Simulation summary

compound & method & formation energy per atom [eV per atom] & lab value \\
\hline
CsCl-type RhGa & LAK & -0.70 & formation enthalpy = -146.4 kJ/mol (powder, high-temperature direct synthesis calorimetry) \\